{"compound": "orthorhombic LaInO3", "space_group": "Pnma", "experiment": "volume 13.97 Å³/atom (295 K, diffraction)", "method": "PBE", "V/N [Å^3/atom]": 14}
{"compound": "Mg2TiGeO6", "space_group": "R3", "method": "SevenNet-0 (machine-learned potential)", "V/N [Å^3/atom]": 10}
{"compound": "SnCoSc", "space_group": "Fmmm", "method": "SevenNet-0 (machine-learned potential)", "remark": "doubtful: it relaxed to a cell whose proportions differ from the given one's by over 8%", "V/N [Å^3/atom]": 18}
{"compound": "graphite (C)", "space_group": "P63/mmc", "experiment": "volume 8.82 Å³/atom (diffraction)", "method": "LDA", "V/N [Å^3/atom]": 9}